Calculations on BeO (P42/mnm) with r2SCAN meta-GGA yield a theoretical density of 2.92 g/cm³, a signed distance to the hull of all other phases (positive above) of 15 meV atom⁻¹ and an atomisation energy per atom of 6.28 eV/atom. Measurements on it find a density of 2.69 g/cm³ (β, tetragonal, theoretical density, high-temperature phase). Measurements on BeO (P63mc) find a cohesive energy of 280.55 kcal/mol (single crystal, atomization enthalpy at 298.15 K). With GGA-PBEsol, we obtain for YGe2 (Cmmm, orthorhombic) (wavelength: 633, thickness: 10) a lowest of the three principal plasma energies of 2.98 eV, an E_p,mid/E_p,max of the three principal plasma energies of 0.88, a reflectivity at 633 nm of 62 %, a plasmonic FOM (−Re ε/Im ε) at 633 nm of 0.28, a CIE L* of 81 and an a* of 1. Calculations on Al4Sc10O3 (I4/mmm, tetragonal) with r2SCAN meta-GGA yield a r2SCAN resistivity of a square wire of width 8 nm at room temperature, including any spin-orbit correction of 86.6 μΩ cm, a r2SCAN Drude scattering time τ of electrons at room temperature, including any SOC correction of 14.2 fs, a ρ_ph(77 K) from Ziman's formula (r2SCAN, with any SOC correction) of 8.11 μΩ cm, a plasma frequency ω_p (r²SCAN, with any spin-orbit correction) of 2.06 eV, a temperature coefficient of the phonon-limited resistivity at room temperature of 0.397 % per K and a resistivity anisotropy ρ_max/ρ_min (r2SCAN, with any spin-orbit correction) of 3.38. Calculations on Al4Co5Mn (P4/mmm, tetragonal) with r2SCAN meta-GGA yield a ΔE_f of -0.45 eV/atom. With r2SCANh, we obtain for CdSrSi2P4 (I-4, tetragonal) a calculated band gap E_g of 1.17 eV. With r2SCAN, for the best-conducting or the mean polarisation, we obtain for Sc4CSb2 (I4/mmm) (remark: above a zero of ε1 at 1.58 eV that is too damped to count) a lowest plasmon energy for the electric field along the most conductive direction or averaged over directions of 15.98 eV. With r2SCAN+rVV10, we obtain for Ga2Mg2Se2S3 (P-3m1, trigonal) a theoretical density of 3.83 g/cm³, a signed distance to the hull of all other phases (positive above) of 2 meV atom⁻¹ and an atomisation energy per atom of 3.89 eV/atom. Calculations on H10B2N2 (Pc, monoclinic) with HSE06 hybrid DFT yield a calculated lowest direct bandgap of 7.54 eV. Calculations on murdochite-type MnMg6O8 with r2SCAN meta-GGA yield an atomic volume of 9.8 Å³/atom. With r2SCAN meta-GGA, we obtain for a (1 0 0)-oriented surface of ordered GaSb0.5P0.5 (P-4m2, tetragonal) a surface energy of 0.62 J m⁻². With strained cells' stresses (r2SCAN+rVV10), we obtain for SnMgP2 (I-42d, tetragonal) a longitudinal (P-wave) modulus fed into AMSET of 103 GPa. Calculations on Mg4CdSe5 (P3m1) with G0W0 from r2SCAN (with r2SCAN's spin-orbit coupling added) yield a calculated ΔE_g (direct minus fundamental, SOC-corrected G0W0) of 0.00 eV. With Boltzmann equation in r2SCAN, we obtain for CdCuAgSiS4 (I-4, tetragonal) a coherence fraction κ_C/(κ_P + κ_C) at room temperature from r2SCAN BTE calculations of 7.75 %, a lattice thermal conductivity anisotropy ratio κ_max/κ_min at room temperature (BTE, r2SCAN) of 1.39, a lattice thermal conductivity along the least conductive direction at room temperature (BTE, r2SCAN) of 1.28 W/(m·K), an average phonon linewidth-to-frequency ratio at room temperature from the Boltzmann transport equation with r2SCAN of 4.14 % and a lattice thermal conductivity (κ_xx + κ_yy + κ_zz)/3 at room temperature (r2SCAN, BTE) of 1.61 W/(m·K). Calculations on monoclinic Pt3Si with r2SCAN meta-GGA yield a theoretical density of 17.10 g/cm³, a signed distance to the hull of all other phases (positive above) of 72 meV atom⁻¹, an atomisation energy per atom of 5.96 eV/atom and a D(E_F) of 0.16 per eV per atom. In the lab, Pt3Si (C2/m) shows a density of 17.56 g/cm³ (α, low-temperature, GePt3 type). With r2SCAN meta-GGA, we obtain for UBa2As3 (C2/m, monoclinic) a total magnetic moment per atom of 0.00 μB per atom. With Meep, on r2SCAN, we obtain for Ba8Sb10O27 (R-3, rhombohedral) a wire-grid extinction ratio (ER) at λ = 248 nm of 14.5 dB and a transmission of the wire grid at 248 nm of 58 %. With Meep, on r2SCAN with the gap of HSE06, we obtain for SnTi2CaO6 (Amm2, orthorhombic) a metalens zone efficiency at 633 nm of 42.6 %. Calculations on α-GeSe (Pnma, orthorhombic) with Boltzmann equation in r2SCAN+rVV10 yield a coherence fraction κ_C/(κ_P + κ_C) at room temperature from r2SCAN BTE calculations of 2.75 %, a lattice thermal conductivity anisotropy ratio κ_max/κ_min at room temperature (BTE, r2SCAN) of 6.43, a vdW-corrected r2SCAN phonon thermal conductivity κ_ph in the direction of poorest heat conduction at room temperature of 1.40 W/(m·K), a mean fractional phonon linewidth ⟨Γ/ω⟩ at room temperature from vdW-corrected r²SCAN of 1.0 % and a lattice thermal conductivity (κ_xx + κ_yy + κ_zz)/3 at room temperature (r2SCAN, BTE) of 4.68 W/(m·K). Experiment gives GeSe (Pnma) a thermal conductivity of 1.8 W/(m K) (polycrystal, 300 K). With r2SCAN meta-GGA, we obtain for NbTiB4 (Immm, orthorhombic) a ΔE_f of -0.95 eV/atom. With r2SCAN with independent particles and HSE06's gap, at long wavelengths, we obtain for Rb2Sb4S7 (P-1, triclinic) a long-wavelength birefringence in the independent-particle approximation of 0.356 and a static refractive index in the independent-particle approximation of 2.59. Calculations on CrTi4N5 (I4/m) with r2SCAN meta-GGA yield a theoretical density of 5.55 g/cm³, a signed distance to the hull of all other phases (positive above) of 28 meV atom⁻¹, an atomisation energy per atom of 6.32 eV/atom and a D(E_F) of 0.45 per eV per atom. With r2SCAN meta-GGA, we obtain for Zr2Y2N3 (C2/m, monoclinic) a total magnetic moment per atom of 0.00 μB per atom. With r2SCAN meta-GGA, we obtain for D019 MoRh3 (P63/mmc) a bulk elastic modulus of 297 GPa. Calculations on Mn3FeS6 (R-3) with r2SCAN meta-GGA yield a largest local moment of 3.88 Bohr magnetons, a saturation magnetisation μ_0M_s of 0.46 T, an absolute DOS spin polarization at E_F of 100 % and an energy advantage of parallel spin alignment over the best alternative arrangement of -157 meV per magnetic atom. Calculations on HfZrC2 (P4/mmm) with r2SCAN meta-GGA yield a bulk elastic modulus of 238 GPa. Calculations on a (1 1 0)-oriented surface of double perovskite InNaCs2F6 with r2SCAN meta-GGA yield a surface energy of 0.42 J m⁻². With r2SCAN meta-GGA, we obtain for Sr3Ge2B6O16 (P-1, triclinic) a bulk elastic modulus of 92 GPa. Calculations on CdGaSbS (R3m) with r2SCANh yield a ΔE_f of -0.54 eV/atom. Calculations on O3-TiNaO2 (R-3m, rhombohedral) with r2SCAN meta-GGA yield a bulk elastic modulus of 133 GPa. With HSE06 hybrid DFT, we obtain for Ga2InTe3 (C2/m, monoclinic) a calculated lowest direct bandgap of 1.80 eV. Calculations on Al2Ca3Si3O12 (Ia-3d, cubic) with a fit to the RPA's screening (on r2SCAN's bands) yield a screening wave vector of 1.47 Å⁻¹. Calculations on ZnLi2GeO4 (Pc, monoclinic) with HISS yield a HISS-predicted energy gap of 6.06 eV and a calculated smallest vertical gap relative to the band gap E_g, both from HISS of 0.00 eV.